Computed values

- TaNiAl2 (space group I-4m2, no. 119), (100) facet, film thickness 5.7 Å: PBE calculated electronic band gap 0.00 eV
- CdI2-type GeI2, 2D sheet, thickness of 4 layers: rev-vdW-DF2 calculated electronic band gap 1.95 eV; vs measured: bulk GeI2 (P-3m1): band gap = 2.59 eV (optical measurement)
- SnGeO4 (space group I41md, no. 109), (110) facet, film thickness 7.0 Å: HSE06@PBE calculated electronic band gap 3.12 eV
- GaAs, (110) facet, film thickness 18.3 Å: PBE+D3(BJ) calculated electronic band gap 0.60 eV; vs measured: bulk GaAs (zincblende, F-43m): band gap = 1.43 eV
- CdI2-type PtO2, 2D sheet, thickness of 2 layers: PBE0@PBE calculated electronic band gap 3.77 eV; vs measured: PtO2 (P-3m1): band gap = 1.3 eV (film, optical)
- NbN, (11-20) film, about 7 Å thick, with Ta for the outermost Nb: HSE06 calculated electronic band gap 0.00 eV
- WMoTe4 (space group Cm, no. 8), 2D sheet, thickness of 3 layers: AM05 calculated electronic band gap 0.85 eV
- rock-salt SnSe (space group Fm-3m): MS2 (remark: doubtful: the gap is so narrow that the bands may be crossed or inverted) calculated electronic band gap 0.08 eV; vs measured: SnSe (Pnma): band gap = 0.9 eV (indirect)
- Ga5AlAs6 (space group Cm, no. 8), (010) facet, film thickness 18.3 Å: PBE calculated electronic band gap 0.83 eV
- MnP-type ZrTe, (010) facet, film thickness 3.7 Å: LDA calculated electronic band gap 0.00 eV
- SnSi5Ge5C (space group Pm, no. 6): LDA calculated electronic band gap 0.00 eV
- Lu2TaNbO8 (space group P2): PBE calculated electronic band gap 3.59 eV
- SnO2 (space group P3121, no. 152): PBE calculated electronic band gap 1.84 eV; vs measured: SnO2 (P42/mnm): band gap = 3.5 eV (approximate)
- bcc Fe (space group Im-3m): optB88-vdW calculated electronic band gap 0.00 eV; vs measured: band gap = 0 eV (a metal, no gap)
- In3GaP3As (space group P1, no. 1): PBE+D3 calculated electronic band gap 0.54 eV
- alpha-SnS (space group Pnma), sheet, 3 layers: rev-vdW-DF2 (remark: doubtful) calculated electronic band gap 0.99 eV; vs measured: SnS (Pnma): optical gap = 1.81 eV (film, 2 layers, 0.8 nm, optical absorbance)
- GeSiN2O (space group Cc, no. 9), (010) facet, film thickness 11.3 Å: HSE06@PBE calculated electronic band gap 3.89 eV
- SnSeS (space group P1), sheet, 1 layer: HSE06@PBE calculated electronic band gap 1.78 eV; vs measured: SnSeS (alloy, P-3m1): band gap = 1.59 eV (nanostructure, diffuse reflectance)
- ST12 Si: GFN1-xTB (tight binding) calculated electronic band gap 0.74 eV; vs measured: Si (phase not stated): band gap = 1.12 eV (298 K, indirect, bulk)
- MgZnSe2, slab model of the (11-20) surface, ca. 8 Å thick, outermost selenium exchanged for oxygen: HSE06@PBE calculated electronic band gap 3.23 eV
- HfZrO4 (space group Pc, no. 7), (010) facet, film thickness 10.1 Å: HSE06@PBE calculated electronic band gap 5.26 eV
- AgI (space group F-43m): HSE06@PBE calculated electronic band gap 2.44 eV; vs measured: band gap = 2.8 eV (zincblende)
- SnPb2HgSeTe3 (space group Pm): HSEsol (remark: doubtful: the step to a band edge, which was taken from another method's bands, may not hold here) calculated electronic band gap 0.00 eV
- BN (space group P-6m2), sheet, 3 layers: optB88-vdW calculated electronic band gap 4.36 eV; vs measured: BN (P-6m2): optical gap = 6.1 eV (film, 1 layer, 10 K, deep-UV reflectance and photoluminescence)